CdCl2 (cadmium chloride) (R-3m) was studied in PBEsol+D3(BJ) (remark: without LO-TO splitting), where its highest optical phonon frequency at Γ equals 237 cm⁻¹.
LiSi2N3 (Cmc21) was studied in DFT-LDA (remark: without LO-TO splitting), where its highest optical phonon frequency at Γ equals 1072 cm⁻¹.
Cu2SnBi (P-6m2) was studied in MACE-MPA-0 (machine-learned potential) (remark: without LO-TO splitting), where its highest optical phonon frequency at Γ equals 185 cm⁻¹.
Within DFT (PBEsol), AlInSb2 (P3m1) (uniaxial strain ε = -1% along [11-20]) (remark: without LO-TO splitting) is found to have a highest optical phonon frequency at Γ of 306 cm⁻¹.
LaNbO4 (lanthanum niobate) (I41/a) (ε_biax = +1.5% in the (001) plane, all other strains zero) was studied in DFT (PBE) (remark: without LO-TO splitting), where its highest optical phonon frequency at Γ equals 772 cm⁻¹. As measured, LaNbO4 (C2/c) has a highest zone-centre phonon of 803 cm⁻¹ (at room temperature, by Raman spectroscopy, on a polycrystal).
Within rigid-ion Morse (force field), GeZr2O6 (C2) (remark: doubtful: it relaxed to a cell whose proportions differ from the given one's by over 8%; without LO-TO splitting) is found to have a highest optical phonon frequency at Γ of 974 cm⁻¹.
wurtzite beryllium telluride was studied in DFT (PBEsol) (remark: without LO-TO splitting), where its highest optical phonon frequency at Γ equals 510 cm⁻¹. In the lab, BeTe (F-43m) shows a highest zone-centre phonon of 461 cm⁻¹ (film, Raman scattering).
Ti (titanium) (P6/mmm) was studied in MEAM (force field) (remark: without LO-TO splitting), where its highest optical phonon frequency at Γ equals 201 cm⁻¹.
InScGaAlSe6 (R3) was studied in SevenNet-0 (machine-learned potential) (remark: without LO-TO splitting), where its highest optical phonon frequency at Γ equals 270 cm⁻¹.
Within DFT (PBEsol), Zr2CN (R-3m) (remark: without LO-TO splitting) is found to have a highest optical phonon frequency at Γ of 632 cm⁻¹.
MoP (molybdenum phosphide) (P-6m2) ((0001)-plane biaxial strain: +2.4%) was studied in DFT (PBEsol) (remark: without LO-TO splitting), where its highest optical phonon frequency at Γ equals 398 cm⁻¹. In experiments on unstrained MoP (P-6m2), the highest zone-centre phonon is 409 cm⁻¹ (single crystal, Raman at room temperature).
L12 GaPt3 (Pm-3m) was studied in SevenNet-0 (machine-learned potential) (remark: without LO-TO splitting), where its highest optical phonon frequency at Γ equals 145 cm⁻¹.
Within PET-OMAD-S (machine-learned potential), GaZrHf (Ima2) (remark: without LO-TO splitting) is found to have a highest optical phonon frequency at Γ of 234 cm⁻¹.
Within PET-OMat-S (machine-learned potential), CoRu7 (Im-3m) (remark: without LO-TO splitting) is found to have a highest optical phonon frequency at Γ of 209 cm⁻¹.
NbP (niobium phosphide) (I41md) was studied in optB88-vdW (remark: without LO-TO splitting), where its highest optical phonon frequency at Γ equals 378 cm⁻¹. Experimentally, it has a highest zone-centre phonon of 389.2 cm⁻¹ (non-centrosymmetric body-centred tetragonal (NbAs type), single crystal, 300 K, polarized micro-Raman).
Within DFT (PBE), zinc-blende cadmium sulfide (F-43m) (uniaxial strain ε = +0.75% along [111]) (remark: without LO-TO splitting) is found to have a highest optical phonon frequency at Γ of 217 cm⁻¹. In the lab, CdS (F-43m) shows a highest zone-centre phonon of 246 cm⁻¹ (film, 4.1 nm, 100 K, in situ resonant Raman).